Calculations on rock salt scandium(III) nitride with DFT (LDA) yield a compression modulus of 229 GPa. Measurements on ScN (Fm-3m) find a bulk modulus of 221 GPa (powder, synchrotron XRD in a diamond anvil cell to 53.9 GPa).

With DFT (PBE), we obtain for tetragonal cadmium aluminum oxide (CdAl2O4) (space group I-4, tetragonal) (at a pressure of 4 GPa) an effective mass of electrons of 0.37 m_e.

With DFT (PBEsol), we obtain for cubic ordered Sr0.5Ca0.5NbO3 (space group Fm-3m, cubic) (remark: without LO-TO splitting) a highest phonon wavenumber at q = 0 (without LO–TO splitting) of 792 1/cm.

Calculations on cubic SnBaN3 (space group Pm-3m, cubic) with MACE-MPA-0 (machine-learned potential) yield a volume of 16.9 Å3/atom.